compound & symmetry & system & experiment & functional & result \\
\hline
NiCoFe₂B₄ & #6 & Cu_{Fe} center (site 1 of 2), 12.5% Cu & - & RPBE & density of states N(E) averaged over approximately EF ± 0.4 eV 0.458 states/eV per atom; spin polarization near EF -8.20 %; total spin magnetic moment of the cell 1.212 μB; highest spin moment of any atom 0.678 μB \\
NiCoSi₄ & #123 & V_{Co} (q = 0) center, 24-atom cell & - & GGA-PBEsol & density of states N(E) averaged over approximately EF ± 0.4 eV 0.233 states/eV per atom \\
delta′-NbN & P63/mmc & - & volume 10.55 Å³/atom (diffraction) & GGA-PBE & volume per atom 10.7 A^3/atom \\
Nb₃Ta₂N₅ & #5 & As_{N} center (site 1 of 3), 10% As & - & r²SCAN & computed E_LUMO − E_HOMO 0.000 eV \\